Calculated properties

| compound | symmetry | functional | result | lab value |
|---|---|---|---|---|
| L12 FeNi3 | - | RPBE | net magnetic moment μ 1.2 μB/atom | saturation moment per atom 1.2 μB (Cu3Au type, ordered, approximate) |
| titanium tetrachloride (TiCl4) | P21/c | LDA | V/N 26 Å³/atom | volume 29.62 Å³/atom (150 K, diffraction) |
| MnI2 | P-3m1 | vdW-DF2 | V/N 37 Å³/atom | - |
| cesium thiocyanate (CsSCN) | Pnma | SCAN | cell parameter a 8.010 Å; lattice parameter b 6.265 Å; lattice parameter c 8.369 Å | a = 7.978, b = 6.332, c = 8.332 Å (diffraction, on the paper's own axes) |